| Crystal | Symmetry | System | observed | Method | Volume [Å³ per atom] |
|---|---|---|---|---|---|
| Ba2PbSnO6 | P4/mmm | - | - | PET-OMAD-S (machine-learned potential) | 14.9 |
| C5Si4Sn | #156 | +4.5% uniaxial strain along [11-20] | - | PET-OMAD-S+D3(BJ) (machine-learned potential) | 11.5 |
| Bi3O7Sb | #2 | - | volume = 14.88 Å³/atom (diffraction) | SevenNet-0+D3(BJ) (machine-learned potential) | 14.8 |
| CrWB2 | Amm2 | +1.2% biaxial strain in the (100) plane | - | PET-OMat-S (machine-learned potential) | 9.7 |
| FeMn3Ni12 | #123 | - | - | MEAM (force field) | 11.3 |
| Re4Se5Te3 | #156 | - | - | PBE+D3(BJ) | 20.9 |
| TaMoSe3Te | P3m1 | - | - | DFT-LDA | 21.0 |
| rock-salt cesium iodide | - | +3% biaxial strain in the (001) plane | unstrained CsI (Pm-3m): volume = 47.62 Å³/atom (diffraction) | LAK | 61.6 |
| O4RuTi | #14 | - | - | GGA-PBE | 9.8 |
| ZrTi4N5 | Immm | - | - | r²SCAN | 10.1 |
| corundum-type Mg4O9Ta2 | #165 | - | volume = 10.82 Å³/atom (diffraction) | MACE-MPA-0 (machine-learned potential) | 11.2 |
| tantalum phosphide | #109 | - | - | PET-MAD-S 1.6 (machine-learned potential) | 15.7 |